Calculated properties

β-oxygen (O) was studied in r2SCAN+D3(BJ)+SOC, where its computed bandgap energy equals 2.27 eV.
Within SevenNet-0 (machine-learned potential), Al₄GdO₁₂Y₃ (Pm, monoclinic) is found to have a B0 of 184 GPa.
Within GGA-PBEsol, AuMn₃Ti₂ (P6₃/mmc, hexagonal) is found to have a B0 of 217 GPa.
Within r2SCAN+rVV10, WPo3Se8 (R-3m) (remark: doubtful: the average over energy may be far from the value at the Fermi level itself, and can even change the other way) is found to have a density of electronic states g(E) within roughly 0.4 eV on either side of the Fermi level of 0.357 states/eV per atom.
SnGe5 (Cm) (at 2 GPa) was studied in GGA-PBEsol, where its atomic volume equals 24.0 A^3/atom.
FePTe (P2₁/c, monoclinic) was studied in GGA-PBEsol (remark: doubtful: two programs disagree under PBEsol), where its directionally averaged hole effective mass (harmonic mean) equals 1.068 mₑ.
Al₄Co₂TaTi (Pmm2, orthorhombic) was studied in GGA-PBEsol, where its density of electronic states g(E) within roughly 0.2 eV on either side of the Fermi level equals 0.412 states/eV per atom.
Within DFT-LDA, HfO₆SiZn₂ (R3, rhombohedral) (remark: doubtful: it includes the strain energy of another functional's geometry) is found to have a formation energy of -2.68 eV per atom.
Ta₂V₃W (R3̄m, rhombohedral) was studied in r²SCAN, where its formation energy equals -0.17 eV per atom.
Pb₆STe₅ (C2/m, monoclinic) (+1% (010) biaxial strain) was studied in GGA-PBEsol, where its atomic volume equals 32.2 A^3/atom.
Zr2Rh2GaAl (P-6m2) was studied in WC, where its density of electronic states g(E) within roughly 0.2 eV on either side of the Fermi level equals 0.632 states/eV per atom.
InMnNiRh (Pmmm, orthorhombic) was studied in MS-B86bl, where its density of electronic states g(E) within roughly 0.2 eV on either side of the Fermi level equals 0.330 states/eV per atom, its ⟨vF⟩ equals 5.168 10⁵ m/s, its spin polarization near EF equals 6.09 % and its largest on-site spin moment equals 3.922 μ_B.
Within r²SCAN, Li₂O₂Sr (I4₁/amd, tetragonal) is found to have a formation energy of -2.23 eV per atom.
Within rev-vdW-DF2, SnSSe (P63mc) (+3% biaxial strain in the (0001) plane) is found to have a computed bandgap energy of 0.34 eV. In the lab, SnSSe (alloy, P-3m1) shows a band gap of 1.59 eV (nanostructure, diffuse reflectance).
Within r2SCAN+D3(BJ), Ga₇InSSe₇ (P3m1, trigonal) (under 1.5 GPa pressure) is found to have an atomic volume of 23.6 A^3/atom.
Within PBE+U, O₉V₄Zn₂ (P1, triclinic) is found to have a computed lowest unoccupied minus highest occupied band energy on the Brillouin-zone sampling grid (can exceed the band gap, 0 if smaller than 0.1 eV) of 0.90 eV.
BaMg2LaFe (P4/mmm) (+2% biaxial strain in the (001) plane) was studied in PBEsol+DMFT, where its long-time d-shell moment in the paramagnet (maximum over sites) equals 0.570 μ_B, its max. d-shell μ_inst equals 1.786 μ_B and its quasiparticle mass enhancement equals 1.326.
Within HLE16, Bi6S2Te7 (C2/m) is found to have a computed bandgap energy of 0.87 eV.
N₂OTaY (Ima2, orthorhombic) was studied in RPA@r2SCAN (remark: doubtful: it includes the strain energy of another functional's geometry), where its energy difference ΔE with respect to the Fmmm phase equals -39.68 meV/atom.
Within DFT-LDA, Mo₂O₈Zr (C2/m, monoclinic) (+1.6% [001] uniaxial strain) is found to have a directionally averaged hole effective mass (harmonic mean) of 2.203 mₑ.
NbZr2Ru4Ge2Si2 (Immm) was studied in optB88-vdW (remark: doubtful: it includes the strain energy of another functional's geometry), where its formation energy equals -0.53 eV per atom.
alpha2-AlTi₃ ([11̄00]–[0001] shear strain: +3.6%) was studied in SCAN+rVV10, where its strain-induced change in total energy equals 4.899 meV/atom and its shear component of the stress tensor equals 2.410 GPa.
Within r²SCAN, FeRh7 (I4/mmm) is found to have a net spin moment of 0.46 Bohr magnetons per atom.
Ag₂AuNi (P4/mmm, tetragonal) (under 4.5 GPa pressure) was studied in DFT-LDA, where its atomic volume equals 14.3 A^3/atom.
CaSb₂Sc (I4/mmm, tetragonal) (+3.6% (001) biaxial strain) was studied in HSE, where its density of electronic states g(E) within roughly 0.2 eV on either side of the Fermi level equals 0.566 states/eV per atom, its strain-induced change in total energy equals 20.14 meV/atom and its average in-plane stress (tensile positive) equals 2.943 GPa.
Within HSE, MoNiRu₂ (P4/mmm, tetragonal) is found to have an atomic volume of 13.0 A^3/atom.
Within GGA-PBEsol, Ge₂NiSr (Cmcm, orthorhombic) is found to have an atomic volume of 19.3 A^3/atom.
Within HSE06@PBE, Y3Lu3Ta2O14 (C2) (+2.4% shear strain between [010] and [001]) is found to have a computed bandgap energy of 5.51 eV.
Bi2Si3O9 (P63/m) (+2.4% uniaxial strain along [1-100]) was studied in r²SCAN, where its lattice parameter c equals 9.437 Å, its theoretical density equals 5.493 g/cm³, its average nearest-neighbour interatomic distance equals 1.695 Å, its shortest Si–neighbor distance in the first coordination shell equals 1.612 Å, its largest Si–ligand distance in the first coordination shell equals 1.652 Å and its mean strain normal to the load axis equals -0.476 %.
Ba2LuO3F (P4/nmm) was studied in SevenNet-l3i5 (machine-learned potential), where its formation energy equals -3.26 eV per atom.
Within GGA-PBEsol, Mo₂Nb₃Ti₂ (R3̄m, rhombohedral) is found to have an elastic stiffness c33 of 280.5 GPa, an elastic stiffness c44 of 58.70 GPa, an isotropic Poisson ratio (VRH) of 0.366, a longitudinal wave speed cL in a polycrystal of 5.540 km s⁻¹, a transverse acoustic velocity vT in polycrystalline form of 2.543 km s⁻¹ and a Debye temperature from elastic constants of 335.8 K.
AlGaRe₂Si₂ (Pmma, orthorhombic) was studied in r²SCAN, where its total energy with respect to the P4mm-ordered phase equals 6.956 meV/atom.